PET-OMat-S (machine-learned potential) predicts that InBNP in #160 has a cell volume per atom of 14 Å^3/atom.

PBE+D3(BJ) predicts that ZrSnS4 (zirconium tin sulfide) in #10 has a cell volume per atom of 22 Å^3/atom.

rigid-ion Morse (force field) gives m-ZrO2 a cell volume per atom of 12 Å^3/atom. In experiments on it, the volume is 11.73 Å³/atom (298 K, diffraction).

DFT-PBE gives Ba2ZrTiO6 (barium zirconium titanium oxide) in #225 a cell volume per atom of 14 Å^3/atom.

PET-OMAD-S (machine-learned potential) gives Si5C3 in #215 a cell volume per atom of 13 Å^3/atom.

DFT-PBE gives layered hexagonal AlN in P63/mmc a cell volume per atom of 10 Å^3/atom. When AlN (P63mc) is measured, the volume is 10.43 Å³/atom (diffraction).

MACE-MPA-0 (machine-learned potential) gives Hf2TiZrO8 (hafnium titanium zirconium oxide) in #111 a cell volume per atom of 11 Å^3/atom.

MACE-MPA-0 (machine-learned potential) predicts that Pd5PtGe3 (palladium platinum germanide) in #38 has a cell volume per atom of 16 Å^3/atom.